First-principles data

r2SCAN gives HgZn4STe4 (Cm) a mean atomic volume of 28.0 A^3/atom.

HISS+SOC gives a (110) slab of zinc-blende beryllium polonide (F-43m) (slab thickness = 8.2 Å) a computed minimum vertical band gap of 2.367 eV.

GFN1-xTB (tight binding) predicts that carborundum (P42/mnm) has a θD from the mean sound velocity of 902.4 K. As measured, SiC (phase not stated) has a Debye temperature of 1150 K (300 K).

PBEsol+D3(BJ) gives Sb on the Ge site in alpha-cristobalite germanium oxide (1 in every 8 substituted) a M_tot per cell of 1 μ_B and a maximum atom-resolved spin moment of 0.212 μ_B.

r2SCAN predicts that Cu on the Ga site in cubic gallium(III) antimonide (1 in every 16 substituted) has a computed max. energy gap near EF of 0.415 eV and a computed energy gap between occupied and unoccupied states of 0.000 eV. Experimentally, undoped GaSb (zinc blende, F-43m) has a band gap of 0.81 eV (0 K, temperature-dependent photoluminescence).

r2SCAN predicts that Ca2Pd5PtAl4 (Cmmm) has a mean atomic volume of 17.7 A^3/atom.

PBEsol gives La2Sc (Immm) a computed energy gap of 0.00 eV.

r2SCAN+rVV10 predicts that Pb on the In site in MnRh2In (Fm-3m) (1 in every 8 substituted) (remark: not the ground state; doubtful) has a M_tot per cell of 37.06 μ_B.

PBEsol gives a (10-10) slab of Zr3Rh2PdAl3 (P-62m) (slab thickness = 18.5 Å) a DOS within ~0.2 eV of EF of 0.678 states/eV per atom.

PBEsol predicts that CoNi2Ga3 (P4/mmm) (remark: without LO-TO splitting) has a highest-frequency Γ mode without LO–TO splitting of 237 1/cm.

r2SCAN predicts that a neutral Sr-site vacancy (next to 6 Cu, 1 Ga and 6 Sr) in Sr4Cu3Ga (Pmm2) (supercell size: 32 atoms, reference: pure elements) has an E_form of 1.60 eV.

PBEsol gives a (010)-oriented film of Ti4Fe2As3 (~11 Å thick ({10-10} of the parent hexagonal lattice), outermost Ti replaced by Nb) an avg. NN distance rNN of 2.460 Å, a geometric thickness (center to center of the outermost atoms) of 9.760 Å and a shortest interatomic distance between a substituted site and the remainder of the film of 2.662 Å.